{"formula": "tetragonal BaLa2PdO5", "sg": "#127", "case": "evaluated at temperature T = 600 K", "xc": "r2SCAN meta-GGA", "lattice component of thermal conductivity (κl) [W m⁻¹ K⁻¹]": 1.5, "lattice thermal conductivity κ_pure of isotopically pure material [W m⁻¹ K⁻¹]": 1.5, "lattice thermal conductivity κL for 100 nm grains [W m⁻¹ K⁻¹]": 1.4, "lattice component of thermal diffusivity [mm²/s]": 0.61, "isochoric heat capacity per unit volume [MJ/(m³ K)]": 2.53, "anharmonic phonon line width in % of frequency (heat-capacity-weighted average)": 6.8}
{"formula": "CdZnTe2", "sg": "P3m1", "case": "at 300 K", "xc": "r2SCAN+rVV10", "lattice component of thermal conductivity (κl) [W m⁻¹ K⁻¹]": 4.8, "lattice thermal conductivity κ_pure of isotopically pure material [W m⁻¹ K⁻¹]": 4.9, "lattice thermal conductivity κL for 100 nm grains [W m⁻¹ K⁻¹]": 2.8, "lattice component of thermal diffusivity [mm²/s]": 3.8, "isochoric heat capacity per unit volume [MJ/(m³ K)]": 1.28, "anharmonic phonon line width in % of frequency (heat-capacity-weighted average)": 1.7, "expt.": "Cd0.5Zn0.5Te (alloy, F-43m): thermal conductivity 2.473 W/(m K) (295 K, photopyroelectric diffusivity and effusivity)"}
{"formula": "rhombohedral Bi2Te2S", "sg": "#160", "case": "evaluated at temperature T = 300 K", "xc": "r2SCAN+rVV10", "a-axis phonon thermal conductivity κph [W m⁻¹ K⁻¹]": 1.6, "phonon thermal conductivity along b [W m⁻¹ K⁻¹]": 1.6, "c-axis lattice thermal conductivity [W m⁻¹ K⁻¹]": 0.57}
{"formula": "NaAl(AsO4)F", "sg": "C2/c", "case": "at 300 K", "xc": "r2SCAN meta-GGA", "lattice component of thermal conductivity (κl) [W m⁻¹ K⁻¹]": 6.0, "lattice thermal conductivity κ_pure of isotopically pure material [W m⁻¹ K⁻¹]": 6.0, "lattice thermal conductivity κL for 100 nm grains [W m⁻¹ K⁻¹]": 4.6, "lattice component of thermal diffusivity [mm²/s]": 2.2, "isochoric heat capacity per unit volume [MJ/(m³ K)]": 2.70, "anharmonic phonon line width in % of frequency (heat-capacity-weighted average)": 2.1}
{"formula": "tetragonal AuInSe2", "sg": "#121", "case": "evaluated at temperature T = 300 K", "xc": "r2SCAN+rVV10", "lattice component of thermal conductivity (κl) [W m⁻¹ K⁻¹]": 2.3, "lattice thermal conductivity κ_pure of isotopically pure material [W m⁻¹ K⁻¹]": 2.3, "lattice thermal conductivity κL for 100 nm grains [W m⁻¹ K⁻¹]": 1.7, "lattice component of thermal diffusivity [mm²/s]": 1.6, "isochoric heat capacity per unit volume [MJ/(m³ K)]": 1.44, "anharmonic phonon line width in % of frequency (heat-capacity-weighted average)": 2.6}
{"formula": "orthorhombic Sr2Ga2O5", "sg": "#61", "case": "evaluated at temperature T = 600 K", "xc": "r2SCAN meta-GGA", "a-axis phonon thermal conductivity κph [W m⁻¹ K⁻¹]": 1.4, "phonon thermal conductivity along b [W m⁻¹ K⁻¹]": 1.2, "c-axis lattice thermal conductivity [W m⁻¹ K⁻¹]": 1.8}
{"formula": "monoclinic MnNbO4", "sg": "#12", "case": "evaluated at temperature T = 600 K", "xc": "r2SCAN+U", "lattice component of thermal conductivity (κl) [W m⁻¹ K⁻¹]": 4.0, "lattice thermal conductivity κ_pure of isotopically pure material [W m⁻¹ K⁻¹]": 4.0, "lattice thermal conductivity κL for 100 nm grains [W m⁻¹ K⁻¹]": 3.2, "lattice component of thermal diffusivity [mm²/s]": 1.4, "isochoric heat capacity per unit volume [MJ/(m³ K)]": 2.96, "anharmonic phonon line width in % of frequency (heat-capacity-weighted average)": 4.6}
{"formula": "Co10Ge3O16", "sg": "R-3m", "case": "at 600 K", "xc": "r2SCAN+U", "lattice component of thermal conductivity (κl) [W m⁻¹ K⁻¹]": 4.9, "lattice thermal conductivity κ_pure of isotopically pure material [W m⁻¹ K⁻¹]": 4.9, "lattice thermal conductivity κL for 100 nm grains [W m⁻¹ K⁻¹]": 3.8, "lattice component of thermal diffusivity [mm²/s]": 1.3, "isochoric heat capacity per unit volume [MJ/(m³ K)]": 3.77, "anharmonic phonon line width in % of frequency (heat-capacity-weighted average)": 4.8}
{"formula": "monoclinic CaY2Te4", "sg": "#10", "case": "evaluated at temperature T = 600 K", "xc": "r2SCAN+rVV10", "lattice component of thermal conductivity (κl) [W m⁻¹ K⁻¹]": 1.8, "lattice thermal conductivity κ_pure of isotopically pure material [W m⁻¹ K⁻¹]": 1.8, "lattice thermal conductivity κL for 100 nm grains [W m⁻¹ K⁻¹]": 1.4, "lattice component of thermal diffusivity [mm²/s]": 1.5, "isochoric heat capacity per unit volume [MJ/(m³ K)]": 1.20, "anharmonic phonon line width in % of frequency (heat-capacity-weighted average)": 2.8}
{"formula": "YAP (yttrium monoaluminate)", "case": "evaluated at temperature T = 300 K", "xc": "r2SCAN meta-GGA", "a-axis phonon thermal conductivity κph [W m⁻¹ K⁻¹]": 9.8, "phonon thermal conductivity along b [W m⁻¹ K⁻¹]": 12, "c-axis lattice thermal conductivity [W m⁻¹ K⁻¹]": 12, "expt.": "thermal conductivity 11 W/(m K) (orthorhombic, single crystal, 300 K, undoped)"}
{"formula": "tetragonal Ba2HfTe2S2", "sg": "#139", "case": "evaluated at temperature T = 300 K", "xc": "r2SCAN+rVV10", "lattice component of thermal conductivity (κl) [W m⁻¹ K⁻¹]": 3.0, "lattice thermal conductivity κ_pure of isotopically pure material [W m⁻¹ K⁻¹]": 3.0, "lattice thermal conductivity κL for 100 nm grains [W m⁻¹ K⁻¹]": 2.2, "lattice component of thermal diffusivity [mm²/s]": 2.3, "isochoric heat capacity per unit volume [MJ/(m³ K)]": 1.28, "anharmonic phonon line width in % of frequency (heat-capacity-weighted average)": 2.4}
{"formula": "tetragonal MgBeS2", "sg": "#122", "case": "evaluated at temperature T = 300 K", "xc": "r2SCAN meta-GGA", "lattice component of thermal conductivity (κl) [W m⁻¹ K⁻¹]": 24, "lattice thermal conductivity κ_pure of isotopically pure material [W m⁻¹ K⁻¹]": 25, "lattice thermal conductivity κL for 100 nm grains [W m⁻¹ K⁻¹]": 12, "lattice component of thermal diffusivity [mm²/s]": 13, "isochoric heat capacity per unit volume [MJ/(m³ K)]": 1.85, "anharmonic phonon line width in % of frequency (heat-capacity-weighted average)": 0.60}